Computed values

Formula	Symmetry	System	observed	Theory	Remark	Result
Ru-Cu-Al compound RuCuAl	P4/nmm, No. 129	-	-	DFT-HSE06	without LO-TO splitting	highest zone-center phonon frequency 327 cm-1
Tl2ZnF4 (thallium zinc fluoride)	I4/mmm, No. 139	-	-	DFT-HSE06	-	volume 17 Å³/atom
LiZnSbO4	I-4, No. 82	-	-	DFT-r2SCAN	-	density 4.436 g/cm³; mean distance to the nearest neighbour 1.913 Å; lattice constant a 4.606 Å; lattice constant c 9.106 Å; mean distance from the Sb site to its 4 nearest neighbours 1.891 Å
Ni-Ga-Sn compound Ni2Ga2Sn	P-3m1, No. 164	-1.5% biaxial strain in the (0001) plane	-	DFT-PBEsol	-	density of states within about 0.2 eV of the Fermi level 0.252 states/eV per atom; mean in-plane stress, positive in tension -3.445 GPa
SrAg2Sn3	P6/mmm	-	-	HSEsol	-	density of states within about 0.2 eV of the Fermi level 0.259 states/eV per atom; shear modulus (Hill average) 18.98 GPa; Young's modulus (Hill average) 51.41 GPa; elastic constant C11 98.09 GPa; elastic constant C12 38.29 GPa; elastic constant C13 32.62 GPa
ordered Mg0.5Zn0.5Hf	P4mm, No. 99	-	-	MACE-MPA-0 (machine-learned potential)	-	volume 20 Å³/atom
Ti-Al-Sn compound Ti2AlSn	I-4m2, No. 119	-	-	DFT-HSE06	-	elastic constant C13 50.85 GPa; elastic constant C33 254.4 GPa; elastic constant C44 68.42 GPa; Poisson's ratio (Hill average) 0.241; longitudinal speed of sound in a polycrystal 6.269 km/s; transverse speed of sound in a polycrystal 3.661 km/s
Ga2Al3N5	R3m	-	-	DFT-PBEsol	-	static dielectric constant 9
InAlP2	P-4m2	+1.5% biaxial strain in the (110) plane, other dimensions held	Al0.5In0.5P (alloy, F-43m): smallest direct gap = 2.69 eV (film, 5 K)	DFT (LDA)	-	calculated band gap 1.4 eV
La-Au-Sn compound LaAuSn	P63mc, No. 186	-2% biaxial strain in the (0001) plane	-	OFR2	-	energy relative to the unstrained cell 9.863 meV/atom; mean in-plane stress, positive in tension -2.996 GPa
Ba-Sc-Sn compound BaScSn	P4/nmm, No. 129	-	-	DFT-HSE06	-	lowest optical phonon at the zone centre (negative if imaginary) 71.11 cm⁻¹
Mn2AlPb	I4mm	-	-	DFT-PBEsol	-	formation energy 0.2 eV/atom